Computed values

GaIn3As4 in Pmm2 by PBE -> volume 28.4 Å³/atom
Sn2PbSi5 in Cmm2 by PBEsol -> volume 25.4 Å³/atom
Al2AsPO8 in I-4 by PBEsol -> volume 16.0 Å³/atom
Ge4Sn2S4TeSe in Amm2 by PBE -> volume 24.1 Å³/atom
Pd4Bi3Sb in P-6m2 by PBE -> volume 23.1 Å³/atom
YCo4Ni in P-6m2 by MACE-MPA-0 (machine-learned potential) -> volume 13.8 Å³/atom
LuGaO3 in C2/m by PBE -> volume 12.3 Å³/atom
strontium stannate in R-3 by LAK -> volume 15.0 Å³/atom; vs measured: SrSnO3 (Pnma): volume 13.07 Å³/atom (diffraction)